PET-MAD-S 1.6 (machine-learned potential) predicts that Mg₃AlBS₆ [Pmn2₁, #31] has a volume per atom of 20 Å³/atom.
DFT (LDA) gives Vac_O× in AuInO₂ [R3̄m, #166] (28-atom host supercell, chemical potentials taken from the elemental phases) (remark: doubtful: it includes the strain energy of another functional's geometry) a formation enthalpy of 3.2 eV.
HSE06@PBE gives the (010) surface of LiBO2 [P21/c] (6.6 Å film) a calculated VBM–CBM gap of 6.8 eV. Experiment gives bulk LiBO2 (P21/c) an optical gap of 7.56 eV (vacuum-UV transmission cutoff).
PET-OMat-S (machine-learned potential) predicts that a (100) slab of MnZnF₂Cl₂ [Cmmm, #65] (13.6 Å slab) has a surface energy per unit area of 0.2 J m-2.
DFT (r2SCAN) predicts that Li₈Na₄HgPb₃ [Pm3̄m, #221] has a formation enthalpy of -0.3 eV/atom.
SevenNet-0 (machine-learned potential) predicts that a (112̄0) slab of LiNbO3-type lithium tantalate (10.4 Å slab) has a surface energy per unit area of 1.1 J m-2.
DFT-PBEsol predicts that L12 Fe3Pt [Pm-3m] has a DOS within ~0.2 eV of EF of 1.176 states/eV per atom, a ⟨vF⟩ of 3.122 10⁵ m/s, a spin polarization P close to the Fermi level of -35.88 % and a maximum local spin moment of 2.577 μB. Experiment gives it an ordered moment of 2.7 μB (Cu3Au type, for Fe, 4.2 K, atomically ordered).
PBE+D3(BJ) gives Bi2Te3-type indium(III) telluride a unit-cell parameter a of 4.287 Å, a lattice parameter c of 28.24 Å, a volumetric mass density of 6.789 g cm⁻³, an average nearest-neighbour interatomic distance of 2.952 Å and an avg. interlayer spacing of 9.413 Å. When it is measured, a = 4.27, c = 29.65 Å (tetradymite type, high-pressure phase). When In2Te3 (sphalerite, F-43m) is measured, the density is 5.8 g/cm³ (high-temperature form).
DFT (r2SCAN) predicts that a freestanding sheet of Sn₄TeS₃Se₄ [P3m1, #156] (2 monolayers) (remark: doubtful) has an IP of 6.2 eV.
DFT-PBE gives Zn_Ga in 3C-gallium phosphide (sublattice concentration 1/16) a unit-cell parameter a of 5.499 Å, an average nearest-neighbor distance at the 4-coordinate dopant site of 2.369 Å and a relative change in volume per atom of -0.228 %.
DFT-PBEsol predicts that Vac_Ti× (next to 12 Re and 4 Ti) in chi-phase Re₂₄Ti₅ (supercell of 29 atoms) has a DOS within ~0.4 eV of EF of 0.742 states/eV per atom.
DFT-PBE gives LaRu₂P₂ [I4/mmm, #139] a formation enthalpy of -1.0 eV/atom.
DFT-PBEsol gives a (112̄0) slab of InAuCuSb [P3m1, #156] (8.6 Å slab) (remark: doubtful: it includes the strain energy of another functional's geometry) a surface energy per unit area of 1.0 J m-2.
DFT-PBEsol gives CdGeS₂ [Pm, #6] a calculated VBM–CBM gap of 0.0 eV.
PBE+D3(BJ) gives a film with its surfaces parallel to the (110) planes of sodium iodide (thickness ≈ 11 Å, Ag substituted for the outermost Na) an electron affinity χ of 4.4 eV.
hybrid DFT (HSE06) gives the (110) surface of zinc-blende CdTe [F-43m] (9.3 Å film) a calculated smallest valence-to-conduction band gap at the same k-point of 2.271 eV. In experiments on bulk CdTe (zinc blende, F-43m), the band gap is 1.5 eV.
DFT-PBEsol gives a film with its surfaces parallel to the (110) planes of NiAg (thickness ≈ 8 Å, Li substituted for the outermost Ag) a DOS within ~0.2 eV of EF of 1.290 states/eV per atom, a spin polarization P close to the Fermi level of -67.62 % and a maximum local spin moment of 0.381 μB.
rev-vdW-DF2 gives a freestanding sheet of 2H-molybdenum ditelluride (1L) a cleavage energy of 0.4 J m-2.
DFT-PBEsol gives Vac_Ge× in phenacite-type germanium nitride (supercell of 28 atoms) (remark: doubtful) a maximum local spin moment of 0.709 μB.
PET-OMat-S (machine-learned potential) gives Mo₂Re [Fmmm, #69] a bulk modulus B of 277 GPa.
MS2 predicts that a neutral Co interstitial in Ru3CoAl6 [P3m1] (30-atom cell) has a DOS within ~0.4 eV of EF of 0.511 states/eV per atom.
PET-OMAD-S (machine-learned potential) predicts that a sheet of Mo2ReS3Se3 [Cm] (1 layer) (remark: doubtful: it includes the strain energy of another functional's geometry) has a formation enthalpy of -0.7 eV/atom.
DFT (LDA) predicts that Geᵢ× in Ge₇C [P3̄m1, #164] (supercell of 48 atoms) has a DOS within ~0.4 eV of EF of 0.140 states/eV per atom.
PBE+D3(BJ) gives a (112̄0) slab of Mg₂Cl₃Br [P6̄m2, #187] (8.6 Å slab) an electron affinity χ of 3.5 eV.